First-principles data

Task: estimate the r²SCAN+U result for LiV4O10 (Pmn21).
Answer: mean atomic volume 12.2 Å^3/atom

Task: estimate the PBE0 result for K2Cd2Ge2O7 (P-31m).
Answer: electronic dielectric constant 3.24, minimum optical phonon frequency at q = 0 24 cm⁻¹ and maximum zone-center phonon frequency with LO-TO splitting 931 cm⁻¹

Q: What does r²SCAN give for Nd4Pd3Ga (Pmm2)?
A: The formation energy is -0.79 eV per atom.

Q: What does PBEsol give for Ca4Cu (Cmcm)?
A: The bulk modulus B0 is 22 GPa.

Q: What does r²SCAN+rVV10 give for ZnAuGaS3 (P1)?
A: The mean atomic volume is 20.5 Å^3/atom.

Q: What does r²SCAN+rVV10 give for Nd2(CN2)3 (C2/m) (remark: 4f moments left out)?
A: The net magnetization is 0.00 Bohr magnetons per atom.

Task: estimate the r²SCAN result for SrAu2Ga2(111) (P4/nmm).
Answer: surface energy γ 0.89 J/m²

Task: estimate the HSE06 result for holmium orthoferrite (HoFeO3) (remark: 4f levels left out).
Answer: calculated Eg 3.63 eV
Experiment gives it a band gap of 2.07 eV (orthorhombic GdFeO3-type perovskite, powder, 300 K, UV-Vis-NIR absorption).

Task: estimate the HSE06 result for AgAl5Te8 (P-42m).
Answer: calculated Eg 1.65 eV

Task: estimate the r²SCAN result for YIr2O6 (P-31m).
Answer: rigidity modulus 56 GPa and Young's modulus of elasticity 152 GPa

Q: What does r²SCAN give for PdSi64(111) (P-43m) (remark: may be polar)?
A: The surface energy γ is 1.61 J/m².

Q: What does HSE06 give for matlockite-type NdOCl?
A: The mean atomic volume is 18.6 Å^3/atom.
In experiments on it, the volume is 18.25 Å³/atom (diffraction).

Q: What does r²SCAN give for SrGe4O9 (C2)?
A: The D_calc is 4.94 g/cc, the E_hull (compound itself excluded from the hull) is -8 meV/atom and the energy of cohesion is 5.14 eV per atom.

Task: estimate the an optimally tuned hybrid result for Sc2TiO5 (Cmc21).
Answer: calculated Eg 5.61 eV

Task: estimate the r²SCAN, from the Fermi surface result for Pt3Au2 (R-3m).
Answer: ⟨ħω_p⟩ 5.82 eV

Task: estimate the derived from AMSET without the carriers' screening of phonons (r²SCAN's bands fitted to HSE06's, with spin-orbit coupling), and from the phonons' Boltzmann equation (r²SCAN+rVV10) result for Ba3SbBO3 (P63/mmc).
Answer: ZT_max (p-type, T = 900 K, κph scaled from 300 K) 0.369

Q: What does r²SCAN give for Ni7Sn8 (P2/m)?
A: The bulk modulus B0 is 121 GPa.

Q: What does r²SCAN with spin-orbit coupling give for HgCdBe2S4 (I-42m)?
A: The VBM spin splitting (r2SCAN) is 0.000 meV, the linear spin-splitting coefficient at the valence band maximum (r2SCAN) is 0.02 eV Å, the Rashba-like share of the spin pattern at the top of the valence band (r2SCAN meta-GGA) is 0.00 %, the CB-edge spin splitting Δc from r2SCAN is 0.000 meV and the r2SCAN k-linear spin-splitting coefficient at the CBM is 0.05 eV Å.

Q: What does DD-r²SCANH with spin-orbit coupling give for K4Hf5O12 (P-3m1)?
A: The bandgap difference (lowest direct − fundamental, DD-r2SCANH) is 0.00 eV.

Task: estimate the HSE06 result for KNbSI4 (C2).
Answer: net magnetization 0.00 Bohr magnetons per atom

Task: estimate the r²SCAN result for Mg2Ge3O8(11-20) (P63mc).
Answer: surface energy γ 1.24 J/m²

Q: What does r²SCAN give for the (221) surface of DyNi4Si (Cmmm) (no spin)?
A: The E_vac − EF is 3.94 eV.

Task: estimate the r²SCAN result for Hf3MoC4 (R-3m).
Answer: rigidity modulus 201 GPa and Young's modulus of elasticity 484 GPa

Q: What does Boltzmann equation in r²SCAN give for Ba2ZnAs2 (Ibam)?
A: The coherence fraction κC/(κP + κC) at 300 K from r2SCAN BTE calculations is 8.29 %, the ratio of κL in the most conductive direction to that in the least conductive at 300 K (Boltzmann transport, r²SCAN) is 1.53, the lattice thermal conductivity along the least conductive direction at 300 K (BTE, r2SCAN) is 1.15 W m⁻¹ K⁻¹, the mode-averaged phonon linewidth normalized by frequency at 300 K with the r2SCAN meta-GGA is 2.6 % and the mean phonon thermal conductivity at 300 K calculated with the r2SCAN functional is 1.44 W m⁻¹ K⁻¹.

Task: estimate the r²SCAN result for the (100) surface of Hg4CdSe5 (I-4m2).
Answer: surface energy γ 0.23 J/m²

Task: estimate the Boltzmann equation in PET-OMat, on a structure that the potential relaxed and DFT didn't result for MgPdTe (F-43m) (temperature: 300) (remark: without scattering by electrons; metallic, and in good metals electrons carry most of the heat; the lattice part leaves out scattering by electrons, so may be too high).
Answer: average lattice thermal conductivity at 300 K from the Boltzmann transport equation with a machine-learned potential 2.80 W m⁻¹ K⁻¹, highest principal lattice thermal conductivity at 300 K from the Peierls–Boltzmann equation with a machine-learned force field 2.80 W m⁻¹ K⁻¹, lattice contribution to the thermal conductivity at 300 K, minimized over direction (Boltzmann equation, ML interatomic potential) 2.80 W m⁻¹ K⁻¹, κL anisotropy (max/min) at 300 K from the phonon BTE with an ML potential 1.00, directionally averaged lattice thermal conductivity κL of the isotopically pure crystal at 300 K from the phonon BTE with an ML potential 2.83 W m⁻¹ K⁻¹ and BTE-calculated a-axis lattice thermal conductivity κL at T = 300 K using a machine learning potential (MLP) 2.80 W m⁻¹ K⁻¹

Q: What does r²SCAN give for rhombohedral LaGaO3 (R-3c) (remark: without LO-TO splitting)?
A: The highest phonon wavenumber at q = 0 (without LO–TO splitting) is 712 cm⁻¹.

Q: What does Meep, on r²SCAN+U with the gap of HSE06 give for inverse trirutile Cr2WO6?
A: The wire-grid extinction ratio (ER) at λ = 365 nm is 2.8 dB and the wire-grid transmission for the passed polarisation at 365 nm is 92 %.

Task: estimate the Boltzmann equation in r²SCAN, with Ra's mass set to 137.3 result for Ra5Nb4O15 (P-3m1) (temperature: 300, mass of: Ra, mass: 137.3).
Answer: off-diagonal share of the phonon thermal conductivity at 300 K from r2SCAN Boltzmann transport with one atomic species assigned a different mass 41.28 %, relative weight of four-phonon processes in the scattering of heat-conducting phonons at 300 K after changing the mass of one atomic species (r2SCAN Boltzmann transport) 23.4 %, phonon MFP at 50% κL accumulation at 300 K from the r2SCAN BTE with the atomic mass of one element modified 5.4 nm, r2SCAN phonon thermal conductivity in the a direction at 300 K from Boltzmann transport theory with one element's mass artificially altered 1.55 W m⁻¹ K⁻¹, phonon thermal conductivity along the b axis at T = 300 K from r²SCAN Boltzmann transport calculations with the mass of one atomic species modified 1.55 W m⁻¹ K⁻¹ and lattice thermal conductivity along the c axis at 300 K (BTE, r2SCAN, one element's mass modified) 1.16 W m⁻¹ K⁻¹

Task: estimate the r²SCAN result for Sc6MgIr5(015) (Immm).
Answer: surface energy γ 1.62 J/m²

Q: What does r²SCAN give for Ti3Mn2In (P4/mmm)?
A: The a* − b* is -0.2.

Q: What does Boltzmann equation in r²SCAN, with Ba's mass set to 28 give for BaSiN2 (Cmce) (temperature: 300, mass of: Ba, mass: 28.0)?
A: The Tr(κph)/3 at T = 300 K from the phonon Boltzmann equation at the r2SCAN level, with one atomic species assigned a different mass is 10.18 W m⁻¹ K⁻¹, the lattice thermal conductivity along the most conductive direction at 300 K (BTE, r2SCAN, atomic mass of one element changed) is 13.28 W m⁻¹ K⁻¹, the smallest principal component of the lattice thermal conductivity tensor at 300 K from the Boltzmann transport equation with r²SCAN and a modified mass for one element is 5.74 W m⁻¹ K⁻¹, the lattice thermal conductivity anisotropy κ_max/κ_min at 300 K with one element's mass changed (BTE, r2SCAN) is 2.31, the isotopically pure average lattice thermal conductivity at 300 K (r2SCAN, BTE, one element's mass changed) is 10.23 W m⁻¹ K⁻¹ and the mean relative phonon linewidth at 300 K (BTE, r2SCAN, one element's mass changed) is 1.07 %.